Simulation summary

As measured, BeO (P63mc) has a volume of 6.90 Å³/atom (diffraction). According to r2SCAN, BeO in P6222 has a volume of 6.5 Å³/atom.
According to r2SCAN+U, rhombohedral LiLa2MnO6 in R-3 has a net magnetic moment of 0.20 μB/atom.